First-principles data

Crystal, Space group, System, expt., Method, Remark, net magnetic moment μ [μB/atom]
Cu3Ge2O6Zn, "P4mm, no. 99", constrained to the Ge2Sn3ZnO6 lattice, -, r2SCAN+rVV10, doubtful, 0.05
L10 FeNi, -, -, "FeNi (alloy, Fm-3m): saturation moment per atom = 1.64 μB (magnetic induction)", LDA+SOC, not the ground state, 0.00
cobalt rhodium chloride (CoRhCl6), "R-3, no. 148", at 3 gigapascals, -, PBEsol, -, 0.00
CrTe2, Pnnm, "+1% biaxial strain in the (001) plane, other dimensions held", unstrained CrTe2 (P-3m1): saturation moment per atom = 0.5667 μB, PBEsol, not the ground state, 0.00
rhombohedral FOSm, -, -, -, HSE06, -, 1.67
uranium iridium silicide (UIrSi2), "Immm, no. 71", -, -, PBEsol, -, 0.37
Co-Ni-Cu compound Co7Ni2Cu, "P3m1, no. 156", at 4 gigapascals, -, PBEsol, -, 1.21
CCrN2V2, "Fmmm, no. 69", "+1% (001) biaxial strain, out-of-plane dimension fixed", -, BEEF-vdW, -, 0.00